Calculations on rhombohedral Co4GaGe3 (space group R3, rhombohedral) with OFR2 yield a density of 9.09 g cm⁻³ and a total DOS at the Fermi energy of 0.69 per eV per atom.
With an optimally tuned hybrid (PBE-based, with a spin-orbit correction), we obtain for monoclinic Cu2SiS3 (space group Cc) an excess of the minimum direct energy gap over Eg as predicted by the optimally tuned hybrid of 0.00 eV.
Calculations on a neutral N vacancy in Ti6O2N (space group P-31m) (N-rich) with DFT (r2SCAN) yield a ΔEf of 3.95 eV.
Calculations on BaWN3 (space group P21/c) with DFT (r2SCAN) yield a calculated minimum direct band gap of 1.81 eV.
With DFT (r2SCAN), we obtain for the orthorhombic K2Zn5As4(100) surface (space group Cmcm, orthorhombic) (remark: on (100), next to As, K and Zn) a r2SCAN H2* dissociation barrier of 0.82 eV, an Ea(H2(g) dissociative adsorption, r2SCAN) of 0.77 eV and a H2 dissociation TS energy (r2SCAN) of 0.77 eV.
Calculations on SnTe3 (space group P4/mmm) with r²SCAN+rVV10 yield an elastic shear modulus of 14 GPa and a modulus of elasticity of 38 GPa.
With DFT (r2SCAN), we obtain for Gd11Ni4In9 (space group Cmmm) (remark: the magnetic order is undecided) a max. atomic moment of 7.44 μB, a volume magnetization μ0M of 0.46 T, an absolute value of the spin polarization at EF of 14 % and an energy gain of the FM state over the most stable alternative spin configuration of -5 meV per magnetic atom.
With r²SCAN+rVV10, we obtain for trigonal yttrium fluoride (space group P-3c1, trigonal) a density of 5.34 g cm⁻³, an energy relative to competing phases of 21 meV/atom and a cohesive energy (E_coh) of 6.27 eV atom⁻¹. Experiment gives YF3 (Pnma) a density of 5.069 g/cm³ and a cohesive energy of 6.14 eV per atom (heats of formation).
Calculations on the stannite copper magnesium tin sulfide(001) surface with r²SCAN+rVV10 yield an ionisation energy of 5.16 eV.
With DFT (r2SCAN), we obtain for the tetragonal Na2BaSnS4(110) surface (space group I-42m, tetragonal) a surface energy of 0.41 J/m^2.
With DFT (r2SCAN), we obtain for the (10-10) surface of ThHg3 (space group P63/mmc) a surface energy of 0.70 J/m^2.
Calculations on monoclinic silver cyanate (space group P21/m, monoclinic) with r²SCAN+rVV10 yield an incompressibility of 25 GPa.
With DFT (r2SCAN), we obtain for tetragonal Ba7Sb3O2 (space group I4/mmm, tetragonal) a cell volume per atom of 34.7 A^3/atom.
Calculations on tetragonal Fe4CoSiB2 (space group I4/mcm, tetragonal) with DFT (r2SCAN) yield an incompressibility of 208 GPa.
With hybrid DFT (HSE06), we obtain for tetragonal Tl2ZnGeTe4 (space group I-42m, tetragonal) an enthalpy of formation of -0.34 eV atom⁻¹.
Calculations on olivine-type LiCdAsO4 with r²SCAN+rVV10 yield an incompressibility of 82 GPa.
With DFT (r2SCAN), we obtain for the cubic Al32PN31(110) surface (space group P-43m, cubic) a surface energy of 2.25 J/m^2.
Calculations on monoclinic SrMn4O8 (space group C2/m, monoclinic) with DFT (r2SCAN) yield a cell volume per atom of 13.7 A^3/atom.
With G₀W₀@r²SCAN, we obtain for trigonal GeSi3O8 (space group P3221, trigonal) (start: r²SCAN) a minimum direct band gap Eg (G0W0 on r2SCAN) of 8.89 eV and a minimum direct gap minus fundamental gap from G0W0 on top of r2SCAN of 0.04 eV.
With DFT (r2SCAN), we obtain for tetragonal NdCu2Ga2 (space group I4/mmm, tetragonal) a density of 7.72 g cm⁻³, an energy relative to competing phases of 42 meV/atom and a total DOS at the Fermi energy of 0.48 per eV per atom.
With a hybrid's calculation of manganese's light (HSE06 ΔSCF on r²SCAN+U's structure, scaled to measurement), we obtain for rhombohedral magnesium zirconate (space group R-3, rhombohedral) a photon energy of Mn(II) emission of 1.864 eV.
Calculations on orthorhombic ScTi (space group Pbcm, orthorhombic) with DFT (r2SCAN) yield a cell volume per atom of 21.5 A^3/atom.
With r²SCAN with the RPA's correction, we obtain for the Vac_{Pd}⁰ defect in L10 PdZn a Pd vacancy formation energy with RPA correction of 1.87 eV.
With r²SCAN+U, we obtain for Mn16MoSi15O48 (space group P1) a density of 3.88 g cm⁻³ and an energy relative to competing phases of 22 meV/atom.
With r²SCAN+rVV10, we obtain for tetragonal CuBe2GaTe4 (space group I-4, tetragonal) an elastic shear modulus of 35 GPa and a modulus of elasticity of 88 GPa.
With DFT (r2SCAN), we obtain for monoclinic Ba2Sc2O5 (space group C2/m, monoclinic) a density of 4.96 g cm⁻³, an energy relative to competing phases of 71 meV/atom and a cohesive energy (E_coh) of 6.28 eV atom⁻¹.
Calculations on the (110) surface of Mn2FeGe3 (space group Cmmm) with DFT (r2SCAN) yield a surface energy of 1.32 J/m^2.
With r²SCAN, averaged at 300 K, over all directions, we obtain for Bi3SbO7 (space group P-1) an average hole effective mass of 3.37 mₑ.
With DFT (r2SCAN), we obtain for tetragonal Sr2CuO2Se (space group P4/mmm, tetragonal) an enthalpy of formation of -2.08 eV atom⁻¹.
With r²SCAN+rVV10, against HSE06's band edges, we obtain for Sb on S's site in SbS2 (space group C2/m) a defect donor level below the conduction band edge of 1.12 eV, an acceptor ionisation energy (EA − EV) of 0.60 eV and a deepest defect level measured from the nearest band edge of 0.60 eV.
With DFT (r2SCAN), we obtain for the triclinic PdGe15Te8Se8(1-11) surface (space group P1, triclinic) a surface energy of 0.30 J/m^2.
With hybrid DFT (HSE06), we obtain for CaNb4O6 (space group P4/mmm) a density of 6.15 g cm⁻³ and an energy relative to competing phases of 96 meV/atom.